- (10-10) trigonal ordered CuIn<sub>0.5</sub>Al<sub>0.5</sub>O<sub>2</sub> surface (space group P-3m1), 13.3 Å thick film: r²SCAN average nearest-neighbour interatomic distance 1.886 Å, vertical distance between the film's topmost and bottommost nuclei 13.14 Å, smallest interatomic separation 1.817 Å
- zincblende indium antimonide (space group F-43m), neutral In-on-Sb antisite defect (InSb), Sb-rich environment, 32 atoms per supercell: PET-OMat-S (machine-learned potential) ΔE<sub>f</sub> 1.46 eV
- ScYN<sub>2</sub>, thin film exposing the (11-20) face, about 8 Å thick, with aluminum in place of the outermost scandium: HSE06 CBM depth below vacuum 1.66 eV
- orthorhombic WRuO<sub>4</sub> (space group Cmmm), P atom occupying an O lattice site (PO) (next to 2 Ru and 1 W), 6.25% P-doped: PBEsol density of states within about 0.4 eV of the Fermi energy 0.382 states/eV per atom
- trigonal ordered Ga<sub>0.625</sub>Al<sub>0.375</sub>Se (space group P3m1), Ge atom occupying an Al lattice site (GeAl) (site 3 of 3), substitution level 1/9: LDA (remark: doubtful) total spin magnetic moment of the cell 0.138 μB, maximum local spin moment 0.026 μB
- cubic double perovskite barium magnesium tungstate, Ta atom occupying a W lattice site (TaW), substitution level 1/4: PBE length of lattice vector a 8.198 Å, average bond length at the dopant site (6 nearest neighbors) 2.011 Å, change in cell volume per atom 0.842 %
- (100) beta-gallium(III) oxide surface, 6.0 Å thick film: vdW-DF2 ionization potential 7.42 eV
- orthorhombic ordered WS<sub>1.5</sub>Se<sub>0.5</sub> (space group Pmn2<sub>1</sub>), isolated sheet, 2 monolayers: rev-vdW-DF2 calculated minimum direct energy gap 1.404 eV
- periclase (magnesium oxide), (110) slab, 13.5 Å thick film: LAK CBM depth below vacuum 2.44 eV; vs experimental value: MgO (Fm-3m): electron affinity 0.85 eV
- orthorhombic copper(II) selenide (space group Pmmn): PBE+D3(BJ) density of states within about 0.2 eV of the Fermi energy 0.476 states/eV per atom, mean Fermi velocity ⟨v<sub>F</sub>⟩ 5.226 10⁵ m/s
- rhombohedral lithium tin trichloride (space group R3c), neutral Li self-interstitial (Li<sub>i</sub>), simulation box of 30 atoms: mBJ (remark: doubtful) total spin magnetic moment of the cell 1 μB, maximum local spin moment 0.419 μB
- Sc2In (space group P63/mmc): LDA density of states within about 0.2 eV of the Fermi energy 1.401 states/eV per atom
- (10-10) hexagonal TiPdGe surface (space group P-62m), 13.2 Å thick film: CHGNet 0.3.0 (machine-learned potential) surface energy γ 0.86 J m⁻²
- LiPd4AgAl2 (space group R-3m), Cu substituting for Ag, 1 in 4: PBEsol length of lattice vector a 4.267 Å, lattice parameter c 21.09 Å, average bond length at the dopant site (14 nearest neighbors) 2.784 Å, change in cell volume per atom -1.264 %
- cubic CoCu<sub>3</sub> (space group Pm-3m): RPBE calculated energy gap 0.00 eV
- Ga2PSb (space group Pmn21), (110) surface, 10.7 Å film: LDA CBM depth below vacuum 4.10 eV
- zincblende silicon carbide: MS2 atomic volume 10.3 Å3/atom; vs experimental value: volume 10.35 Å³/atom (diffraction)
- (110) cubic HfNF surface (space group F-43m), 5.4 Å thick film: AM05 (remark: doubtful: it includes the strain energy of another functional's geometry) surface energy γ 1.29 J m⁻²
- (100) orthorhombic Ga<sub>2</sub>AlSb<sub>3</sub> surface (space group Imm2), 6.5 Å thick film: rVV10 (remark: doubtful: it includes the strain energy of another functional's geometry) surface energy γ 0.64 J m⁻²
- monoclinic Pb<sub>5</sub>SnO<sub>6</sub> (space group Pm), isolated sheet, 2 monolayers: PBE0@PBE (remark: doubtful) CBM depth below vacuum 1.53 eV
- (100) monoclinic RuNi<sub>7</sub>Si<sub>4</sub> surface (space group C2/m), 15.2 Å thick film: PBEsol average nearest-neighbour interatomic distance 2.303 Å, vertical distance between the film's topmost and bottommost nuclei 14.82 Å, smallest interatomic separation 2.238 Å
- ScTaO4 (space group I41md), Ti substituting for Ta, 1 in 6: PBEsol length of lattice vector a 6.716 Å, lattice parameter c 6.257 Å, average bond length at the dopant site (6 nearest neighbors) 1.986 Å, change in cell volume per atom -0.530 %
- rhombohedral Al<sub>4</sub>BAs<sub>5</sub> (space group R3m), neutral As-on-Al antisite defect (AsAl) (site 2 of 4), simulation box of 40 atoms: PBE (remark: doubtful) total spin magnetic moment of the cell 0.500 μB, maximum local spin moment 0.038 μB
- (100) tetragonal Hg<sub>2</sub>In surface (space group I4/mmm), 7.3 Å thick film: PBEsol work function 4.15 eV
- orthorhombic strontium hafnate (space group Pnma): r²SCAN length of lattice vector a 5.798 Å, unit cell dimension b 8.164 Å, lattice parameter c 5.769 Å; vs experimental value: a = 4.069 Å (perovskite, pseudocubic one-formula cell, on the paper's own axes)
- ordered Sc<sub>0.5</sub>Al<sub>0.5</sub>N, thin film exposing the (11-20) face, around 9 Å thick, {110} surface in the parent cubic setting, substitutional In on the outermost Al sites: PW91 CBM depth below vacuum 3.12 eV
- (110) zincblende indium phosphide surface (space group F-43m), 4.2 Å thick film: HSE06@PBE calculated energy gap 2.45 eV; vs experimental value: bulk InP (zincblende, F-43m): band gap 1.41 eV (0 K)
- ZrSnTi2Se8, sheet: r²SCAN (remark: doubtful: it includes the strain energy of another functional's geometry) E<sub>f</sub> -1.08 eV/atom
- Hf3S3Te2Se, sheet: PBEsol ionization potential 5.04 eV
- (001) tetragonal Ti<sub>3</sub>CN<sub>2</sub> surface (space group I4/mmm), 6.4 Å thick film: PBE (remark: doubtful: it includes the strain energy of another functional's geometry) surface energy γ 1.10 J m⁻²
- RhCu (space group P-6m2), (11-20) surface, 8.0 Å film: PBE work function 4.47 eV
- orthorhombic B$_{2}$Co$_{2}$NiPt (space group Fmm2, no. 42): PBE maximum local spin moment 0.824 μB